First-principles data

## K5Co3O8 in P1
r2SCAN+U results
cell volume per atom: 16.2 Å3/atom

## CeB₆ in Pm3̄m, treated as non-magnetic
DFT (r2SCAN) results
E_form: -0.56 eV per atom
observed: CeB6 (Pm-3m): formation enthalpy -351.46 kJ/mol (298 K)

## BaGeF4 in Aem2
r2SCAN+rVV10 results
cell volume per atom: 16.1 Å3/atom

## ReF₄ in P1̄
DFT (r2SCAN) results
calculated band-gap energy: 0.66 eV

## Cu₂Be₇Te₈ in Pm
hybrid DFT (HSE06) results
calculated minimum direct band gap: 2.02 eV

## EuHCl in P4/nmm
DFT (r2SCAN) results
cell volume per atom: 18.6 Å3/atom

## KRuRhSb₂ in P4/nmm
DFT (r2SCAN) results
cell volume per atom: 25.4 Å3/atom

## RbAg₂NbS₄ in C2/m
DFT (r2SCAN) results
cell volume per atom: 27.2 Å3/atom

## Ba4BiO2Br in P4mm
r2SCANh results
cell volume per atom: 32.4 Å3/atom

## γ-Na2BeF4 in Pnma
r2SCAN+rVV10 results
magnetic moment: 0.00 Bohr magnetons per atom

## Lu₂Pt₂Sn in P4₂/mnm
DFT (PBE) results
cell volume per atom: 21.3 Å3/atom

## KPdF₆ in R3̄
DFT (r2SCAN) results
calculated density: 3.85 g cm⁻³
cohesive energy of the solid: 3.06 eV per atom
Fermi-level density of states: 0.56 per eV per atom

## Li₃Sb in Pm3̄n
DFT (PBE) results
calculated minimum direct band gap: 0.45 eV
observed: Li3Sb (Fm-3m): smallest direct gap 3.1 eV (film, optical)

## CrTiF₅ in C2/c
r2SCAN+rVV10 results
calculated density: 3.48 g cm⁻³
energy relative to competing phases: 44 meV atom⁻¹
cohesive energy of the solid: 5.12 eV per atom

## Li3Be2In2F13 in P312
DFT (r2SCAN) results
magnetic moment: 0.00 Bohr magnetons per atom

## L11 CoPt in R-3m
DFT (r2SCAN) results
magnetic moment: 1.12 Bohr magnetons per atom
observed: CoPt (L1_0, P4/mmm): saturation moment per atom 0.95 μB (sample only partially ordered, neutron diffraction)